Ca3ZnO (space group Pm-3m, #221) by r²SCAN -> volume 22.2 Å³/atom
InTe-I by r²SCAN -> volume 33.3 Å³/atom; vs measured: InTe (Fm-3m): volume = 29.22 Å³/atom (diffraction)
CuSn2As3 (space group Cc, #9) by r²SCAN -> volume 25.6 Å³/atom
LiC3H2N7·H2O (space group P-1, #2) by r²SCAN+rVV10 -> volume 9.6 Å³/atom; vs measured: volume = 9.96 Å³/atom (150 K, diffraction)
TiV2O6 (space group P42/mnm) by r²SCAN+U -> volume 10.0 Å³/atom
Ba2CoNi4Si4 (space group C2/m, #12) by r²SCAN -> volume 18.2 Å³/atom
VAs2 (space group C2/m, #12) by r²SCAN -> volume 16.0 Å³/atom
Al2Se2S (space group Imm2, #44) by r²SCAN -> volume 24.4 Å³/atom
Y3VO6 (space group Ia-3) by r²SCAN+U -> volume 13.7 Å³/atom
Fe2TiGa (space group Fm-3m, #225) by r²SCAN -> volume 13.2 Å³/atom; vs measured: volume = 12.54 Å³/atom (diffraction)
Fe3CoGa (space group R-3m, #166) by r²SCAN+rVV10 -> volume 11.7 Å³/atom
tetragonal Sr2NiWO6 by r²SCAN+U -> volume 12.3 Å³/atom; vs measured: volume = 12.22 Å³/atom (diffraction)
cubic NaMn7O12 by r²SCAN -> volume 9.7 Å³/atom
La2NiCu3 (space group Imm2, #44) by r²SCAN -> volume 20.2 Å³/atom
Ta3Ga2 (space group P4/mbm, #127) by r²SCAN -> volume 16.4 Å³/atom
Sb2TeSe2 (space group R-3m) by r²SCAN+rVV10 -> volume 29.1 Å³/atom; vs measured: Sb2TeSe2 (R3m): volume = 28.79 Å³/atom (diffraction)